* Mg2ZnO3 (P4/nmm, #129), -1.5% uniaxial strain along [100]: rigid-ion Morse (force field) volume 9.3 Å³/atom
* Ti6Cd2Cu (Fmmm, #69), +0.75% uniaxial strain along [010]: PET-MAD-S 1.6 (machine-learned potential) volume 17.1 Å³/atom
* NiPd2O4 (Cmmm, #65): GGA-PBEsol volume 11.4 Å³/atom
* ordered LaW2Si0.5Ge1.5C (I4mm, #107), -1.6% uniaxial strain along [110]: HSE06 volume 16.5 Å³/atom
* SrPbO2 (Pmmn): MACE-MPA-0 (machine-learned potential) (remark: doubtful: it relaxed to a cell whose proportions differ from the given one's by over 8%) volume 23.5 Å³/atom
* alpha-potassium bifluoride (I4/mcm, #140): LAK volume 12.8 Å³/atom [experimental value: volume 13.68 Å³/atom (diffraction)]
* MgAgInTe3 (Cm): vdW-DF volume 36.8 Å³/atom
* ordered Ba0.5Sr0.5 (Fd-3m, #227): r²SCAN-L volume 58.6 Å³/atom